Calculated properties

When Sn6Se5Te in C2/m is calculated with PBEsol, the K_0 is 54 GPa.
We ran PBEsol on TaNi5 in C2/m and found that its K_0 is 239 GPa.
When monoclinic Al2Ga3Sb2As3 in No. 8 is calculated with PET-OMAD-S (machine-learned potential), the K_0 is 58 GPa.
When rhombohedral RbLaIn2Cl6 in No. 146 is calculated with HSE06, the K_0 is 10 GPa.
We ran HSE06 on Ni2AuZn3 in P4/mmm and found that its K_0 is 136 GPa.
When Hf2SnSiO8 in Cmm2 is calculated with MACE-MPA-0 (machine-learned potential), the K_0 is 205 GPa.
When cubic NiSn2 in No. 225 is calculated with SevenNet-0 (machine-learned potential), the K_0 is 77 GPa.
We ran PET-OMat-S (machine-learned potential) on cubic HfAuSn in No. 216 and found that its K_0 is 103 GPa.
When ZrHf3Al2C2 in P3m1 is calculated with PBEsol, the K_0 is 140 GPa.
When tetragonal Mg2LaPtGa in No. 107 is calculated with PET-MAD-S 1.6 (machine-learned potential), the K_0 is 72 GPa.
We ran PBEsol on tetragonal Ir2InGa in No. 123 and found that its K_0 is 219 GPa.
When orthorhombic Ta3Mo5 in No. 65 is calculated with PET-MAD-S 1.6 (machine-learned potential), the K_0 is 182 GPa.
When VH4O2BrCl in Cm is calculated with SevenNet-0 (machine-learned potential) (remark: not the ground state; doubtful: it relaxed to a cell whose proportions differ from the given one's by over 8%), the K_0 is 16 GPa.
When tetragonal Mg5O2Te3 in No. 119 is calculated with HSE06, the K_0 is 59 GPa.
When Pb2MgSn3Se6 in C2/m is calculated with MACE-MPA-0 (machine-learned potential), the K_0 is 38 GPa.
When rhombohedral ScAlO3 in No. 161 is calculated with r2SCAN, the K_0 is 195 GPa. Measurements on ScAlO3 (Pnma) find a bulk modulus of 218 GPa (isothermal equation of state from diffraction to 5.2 GPa).
We ran PET-OMat-S (machine-learned potential) on rhombohedral ZnHg3SeTe3 in No. 160 and found that its K_0 is 36 GPa.
We ran r2SCAN on RbClF2 in C2/m and found that its K_0 is 12 GPa.
When monoclinic Fr2Au6Se3S in No. 8 is calculated with PET-MAD-S 1.6+D3(BJ) (machine-learned potential) (remark: doubtful: it relaxed to a cell whose proportions differ from the given one's by over 8%), the K_0 is 17 GPa.
When orthorhombic Al4GeHfO10 in No. 38 is calculated with SevenNet-0+D3(BJ) (machine-learned potential), the K_0 is 187 GPa.
When In3GaP2Sb2 in Pmm2 is calculated with PBEsol, the K_0 is 55 GPa.
When ScZrP in P4/nmm is calculated with MACE-MPA-0 (machine-learned potential), the K_0 is 109 GPa.
We ran PBEsol on Ga2Al4N3As3 in Cm and found that its K_0 is 100 GPa.
We ran PBEsol on cubic MgHfIrGa in No. 216 and found that its K_0 is 143 GPa.